First-principles data

Q: What does r2SCAN give for AuTlI4 (C2/m, no. 12)?
A: The absorption edge at α = 10 μm⁻¹ is 1.300 eV, the optical reflectivity at a wavelength of 589 nm is 20.84 %, the n at 589 nm is 1.942, the extinction coefficient k at 589 nm is 1.075, the n at 193 nm is 1.601 and the extinction coefficient k at 193 nm is 1.470.

Q: What does PBEsol give for MgZn5S6 (C222, no. 21) ([001] axis strained uniaxially by -1%)?
A: The absorption edge at α = 10 μm⁻¹ is 3.701 eV, the optical reflectivity at a wavelength of 589 nm is 20.92 %, the n at 589 nm is 2.686, the extinction coefficient k at 589 nm is 0.003, the n at 193 nm is 2.264 and the extinction coefficient k at 193 nm is 2.169.

Task: estimate the PBEsol result for Li2SrGeSe4 (I-42m) (at 2 GPa).
Answer: absorption edge at α = 10 μm⁻¹ 2.744 eV, optical reflectivity at a wavelength of 589 nm 25.49 %, n at 589 nm 3.039, extinction coefficient k at 589 nm 0.028, n at 193 nm 1.972 and extinction coefficient k at 193 nm 2.065

Task: estimate the SOGGA result for ordered TiRhAs0.25P0.75 (P-43m, no. 215).
Answer: absorption edge at α = 10 μm⁻¹ 2.063 eV, optical reflectivity at a wavelength of 589 nm 54.87 %, n at 589 nm 6.643, extinction coefficient k at 589 nm 0.675, n at 193 nm 1.803 and extinction coefficient k at 193 nm 2.489

Task: estimate the r2SCAN result for CsScSe2 (Immm) (at 8 GPa).
Answer: absorption edge at α = 10 μm⁻¹ 2.494 eV, optical reflectivity at a wavelength of 589 nm 23.15 %, n at 589 nm 2.851, extinction coefficient k at 589 nm 0.095, n at 193 nm 1.742 and extinction coefficient k at 193 nm 1.226

Q: What does HSE06 give for GaAl2N3 (Imm2, no. 44)?
A: The absorption edge at α = 10 μm⁻¹ is 5.487 eV, the optical reflectivity at a wavelength of 589 nm is 12.62 %, the n at 589 nm is 2.102, the extinction coefficient k at 589 nm is 0.000, the n at 193 nm is 2.640 and the extinction coefficient k at 193 nm is 0.271.
In the lab, GaAl2N3 (alloy, P63mc) shows a refractive index of 2.176 (film, in the basal plane, prism coupling at 632.8 nm).

Task: estimate the TASK result for Sr2CrTaO6 (I4/m, no. 87) (remark: not the ground state).
Answer: absorption edge at α = 10 μm⁻¹ 4.295 eV, optical reflectivity at a wavelength of 589 nm 13.70 %, n at 589 nm 2.175, extinction coefficient k at 589 nm 0.001, n at 193 nm 2.621 and extinction coefficient k at 193 nm 1.003

Q: What does DSH give for TlTaF8 (Amm2, no. 38)?
A: The absorption edge at α = 10 μm⁻¹ is 7.659 eV, the optical reflectivity at a wavelength of 589 nm is 4.378 %, the n at 589 nm is 1.529, the extinction coefficient k at 589 nm is 0.000, the n at 193 nm is 1.678 and the extinction coefficient k at 193 nm is 0.000.